* NbWV2O8 (space group No. 35): LAK net magnetic moment 0.25 μB per atom
* VAl (space group P4/mmm), on the lattice of TiAl: DFT-r2SCAN net magnetic moment 0.11 μB per atom
* BaMnAsCl (space group No. 8), (001) biaxial strain, ε = +3.6%: rev-vdW-DF2 net magnetic moment 0.00 μB per atom
* FePt (iron platinum) (space group No. 221): DFT-PBEsol (remark: not the ground state) net magnetic moment 1.70 μB per atom [measured: FePt (P4/mmm): net moment 1.7 μB/atom]
* VPtSe4 (space group No. 10): DFT-HSE06 net magnetic moment 0.27 μB per atom
* rock salt iron(II) oxide: RPBE net magnetic moment 2.00 μB per atom
* rhombohedral bismuth ferrite: mBJ net magnetic moment 0.00 μB per atom [measured: BiFeO3 (perovskite): saturation moment per atom 0.01 μB (in a saturating field, 5 K, weak ferromagnetism of canted antiferromagnet, epitaxial film, SQUID magnetometry)]
* Mn2SbPb (space group No. 187), +2% biaxial strain in (0001), no Poisson relaxation: DFT-PBEsol net magnetic moment 1.68 μB per atom
* VRh2Sn (space group No. 139), (001) biaxial strain, ε = +1%: DFT (LDA) net magnetic moment 0.33 μB per atom
* PdMn (space group No. 221), at the lattice parameters of NiMn: DFT-PBEsol net magnetic moment 2.04 μB per atom
* CrMoC2 (space group No. 166), (0001) biaxial strain, ε = -1%: rSCAN net magnetic moment 0.49 μB per atom
* Co2Pd (space group No. 164), (0001) biaxial strain, ε = +0.75%: DFT-PBE net magnetic moment 1.26 μB per atom
* Fe3Pt4Ni5 (space group No. 47), ε = +2.4% along [001], all other strain components zero: DFT-PBEsol net magnetic moment 1.15 μB per atom
* CsRbVF5 (space group No. 63): DFT-r2SCAN net magnetic moment 0.25 μB per atom
* oxygen-deficient perovskite Ca2Mn2O5: DFT-r2SCAN net magnetic moment 0.89 μB per atom
* Na4CuPdF8 (space group No. 2), (100) biaxial strain, ε = +0.8%: vdW-DF-cx net magnetic moment 0.07 μB per atom
* RuCrN2 (space group P3m1): DFT-PBE net magnetic moment 0.54 μB per atom
* FePd (iron palladium) (space group No. 221), under 1.5 GPa pressure: DFT-r2SCAN (remark: not the ground state) net magnetic moment 1.77 μB per atom [measured: Fe0.5Pd0.5 (alloy, Fm-3m) at ambient pressure: saturation moment per atom 1.604 μB]
* GdGa (space group No. 63), +1% biaxial strain in (001), no Poisson relaxation: DFT-PBEsol net magnetic moment 3.74 μB per atom
* Zr3Fe3Ge2Si10 (space group No. 3): DFT-PBE net magnetic moment 0.15 μB per atom
* Co2Te3O9 (space group No. 176): DFT-r2SCAN net magnetic moment 0.00 μB per atom
* Lu3CoO6 (space group No. 36): PBE+U net magnetic moment 0.40 μB per atom
* SrRuO3 (SRO) (space group No. 140): DFT-PBE net magnetic moment 0.36 μB per atom [measured: SrRuO3 (orthorhombic): saturation moment per atom 0.28 μB (low temperature)]
* TiCr2Sn6 (space group No. 21): DFT-PBE (remark: doubtful) net magnetic moment 0.54 μB per atom
* BaSrNiO3 (space group No. 15): PBE+U net magnetic moment 0.00 μB per atom
* SrMn4O6 (space group No. 115): DFT-r2SCAN net magnetic moment 0.00 μB per atom
* Eu3Ni2Si (space group No. 227): PBE+U net magnetic moment 3.69 μB per atom
* MnFe2Ni9 (space group No. 65), (001) biaxial strain, ε = -0.5%: DFT-PBEsol net magnetic moment 1.19 μB per atom
* Fe9CoPd2 (space group P4/mmm), -0.75% biaxial strain in the (001) plane: DFT-PBEsol net magnetic moment 2.19 μB per atom
* WCrN2 (space group P-3m1): DFT-PBEsol net magnetic moment 0.00 μB per atom
* FeYAsS (space group No. 129), alternating spin-up and spin-down (001) planes: DFT-PBE net magnetic moment 0.00 μB per atom
* Lu4Mn3O10 (space group No. 139): PBE+U net magnetic moment 0.76 μB per atom